Simulation summary

r2SCAN meta-GGA gives Ca<sub>6</sub>AlSnO<sub>2</sub> (calcium aluminum tin oxide) (space group Fm-3m, no. 225) (+3% biaxial strain in the (001) plane) a density of states within about 0.2 eV of the Fermi level of 0.393 states/eV per atom, an energy relative to the unstrained cell of 8.114 meV/atom and a mean in-plane stress, positive in tension of 1.992 GPa.
HSE06 hybrid DFT gives KCO<sub>2</sub>H (space group Cmcm, no. 63) a volume of 14.3 Å³/atom.
SCAN0 predicts that SrAl<sub>2</sub>P<sub>2</sub> (strontium aluminum phosphide) (space group P6<sub>3</sub>/mmc, no. 194) has a theoretical smallest direct gap of 2.855 eV and a median energy of the optical transitions of 5.560 eV.
GGA-PBEsol gives Cd<sub>2</sub>Sn<sub>3</sub>O<sub>8</sub> (cadmium tin oxide) (space group C2/m, no. 12) (remark: doubtful) a mean electronic relative permittivity of 4.440 and a long-wavelength refractive index (mean over directions) of 2.107.
r2SCAN meta-GGA gives Ca4BiS2Cl (space group I4/mmm) a bulk modulus of 46 GPa.
GGA-PBEsol predicts that Sn<sub>3</sub>SeTe<sub>2</sub> (space group P-3m1, no. 164) (on the lattice of Pb3SeTe2) (remark: without LO-TO splitting) has a highest zone-center phonon of 128 cm-1.
GGA-PBEsol predicts that delafossite ScCuO<sub>2</sub> (space group R-3m, no. 166) (remark: doubtful) has a hole mass (harmonic mean over directions) of 0.900 m_e.
HSE06+D3(BJ) gives Nb<sub>2</sub>Pt<sub>2</sub>S<sub>7</sub>Te (space group Pm, no. 6) a theoretical smallest direct gap of 1.125 eV.
r2SCAN meta-GGA predicts that intermetallic MnFeHfGa<sub>2</sub> (space group I-4m2, no. 119) has a volume of 15.4 Å³/atom.
PET-OMat-S (machine-learned potential) gives Ag<sub>2</sub>HgGeS<sub>2</sub>Te<sub>2</sub> (space group Ama2, no. 40) a highest zone-centre vibration of the computed cell of 300.5 cm⁻¹ and an energy relative to the Fmm2 order of 8.829 meV/atom.
HSE06 hybrid DFT gives defect pyrochlore PbSnO<sub>3</sub> a theoretical band gap of 0.00 eV. Experimentally, PbSnO3 (Fd-3m) has a band gap of 2.8 eV (powder, UV-vis diffuse reflectance).
GGA-PBEsol gives Zr<sub>2</sub>CoPtSi<sub>2</sub> (zirconium cobalt platinum silicide) (space group C2/m, no. 12) a formation energy of -1.02 eV/atom.
r2SCAN meta-GGA gives intermetallic BaCaRh<sub>4</sub>In<sub>2</sub> (space group P2/m, no. 10) (+3.6% biaxial strain in the (001) plane, other dimensions held) a mean distance to the nearest neighbour of 2.740 Å, a shortest distance from In to its first shell of neighbours of 2.711 Å and a longest distance from In to its first shell of neighbours of 2.756 Å.
HISS predicts that GaB2NP2 (space group P3m1) has an elastic constant C13 of 58.26 GPa, an elastic constant C33 of 456.3 GPa, an elastic constant C44 of 128.1 GPa, a Poisson's ratio (Hill average) of 0.175, a Vickers hardness (empirical estimate) of 23.25 GPa and a longitudinal speed of sound in a polycrystal of 9.876 km/s.
vdW-DF2 gives GeAs2Te4 (space group R3m) (R3m order with 20% unlike pairs) (remark: doubtful: so small a gap may close between the k-points) a theoretical band gap of 0.04 eV.
SOGGA predicts that CsTlAg<sub>2</sub>Br<sub>4</sub> (cesium thallium silver bromide) (space group I222, no. 23) has a hole mass (harmonic mean over directions) of 0.702 m_e.
HSEsol gives intermetallic TiNi<sub>5</sub> (space group C2/m, no. 12) a theoretical band gap of 0.00 eV.
r2SCAN meta-GGA gives CuSn<sub>2</sub>Te<sub>3</sub> (copper tin telluride) (space group Immm, no. 71) (on the lattice of AgSn2Te3) a density of states within about 0.2 eV of the Fermi level of 0.437 states/eV per atom.
GGA-PBEsol gives KNiRhCl<sub>6</sub> (potassium nickel rhodium chloride) (space group P-31m, no. 162) a largest spin moment on one atom of 1.232 μB and an energy relative to the P312 order of 69.67 meV/atom.
r2SCAN+rVV10 predicts that intermetallic Nb<sub>2</sub>Ag (space group P4/nmm, no. 129) has a volume of 17.6 Å³/atom.
PET-OMat-S (machine-learned potential) predicts that Pd<sub>4</sub>InSn<sub>2</sub>Sb (palladium indium tin antimonide) (space group I4/mmm, no. 139) has a volume of 21.1 Å³/atom.
r2SCAN meta-GGA predicts that SnGeO<sub>4</sub> (space group Cm, no. 8) (remark: doubtful: two programs disagree under PBEsol) has a hole mass (harmonic mean over directions) of 8.456 m_e.
r2SCAN meta-GGA predicts that Nb3Mo3SnGe (space group R3) has a theoretical band gap of 0.00 eV.
r2SCAN meta-GGA gives intermetallic Pd<sub>2</sub>CuGa (space group P4/mmm, no. 123) (-0.8% biaxial strain in the (001) plane) a lowest optical phonon at the zone centre (negative if imaginary) of 114.7 cm⁻¹.
GGA-PBEsol predicts that Sr<sub>2</sub>LuRuO<sub>6</sub> (strontium lutetium ruthenium oxide) (space group P4/mmm, no. 123) (remark: not the ground state; doubtful) has a spin polarisation near the Fermi level of 47.90 %.
MACE-MPA-0+D3(BJ) (machine-learned potential) gives Cs<sub>2</sub>Cu<sub>2</sub>HfSe<sub>4</sub> (cesium copper hafnium selenide) (space group P2, no. 3) (C222 order with 50% unlike pairs) an energy relative to the C222 order with 100% unlike pairs of 49.22 meV/atom.
PET-OMAD-S (machine-learned potential) predicts that intermetallic HfVAg (space group P4/nmm, no. 129) has an elastic constant C44 of 29.49 GPa, a Poisson's ratio (Hill average) of 0.383, a longitudinal speed of sound in a polycrystal of 4.011 km/s, a transverse speed of sound in a polycrystal of 1.745 km/s and an elastic Debye temperature of 228.8 K.
GGA-PBEsol gives YTaN2O (space group Fmmm) (on the lattice of LaTaN2O) (remark: doubtful) an electron effective mass of 0.40 m_e.
DFT-LDA gives InAlTe2 (space group Cm) (remark: doubtful: it includes the strain energy of another functional's geometry) a formation energy of -0.31 eV/atom.
r2SCAN meta-GGA gives Na<sub>2</sub>Bi<sub>2</sub>O<sub>2</sub>SSe (space group Cm, no. 8) a theoretical band gap of 1.59 eV.
HSE06 hybrid DFT gives intermetallic Ca<sub>2</sub>LiGa<sub>3</sub>Al<sub>4</sub> (space group P-4m2, no. 115) a density of states within about 0.2 eV of the Fermi level of 0.181 states/eV per atom.
LMBJ gives CuCdHgGaTe<sub>4</sub> (space group I-4, no. 82) a theoretical smallest direct gap of 0.824 eV.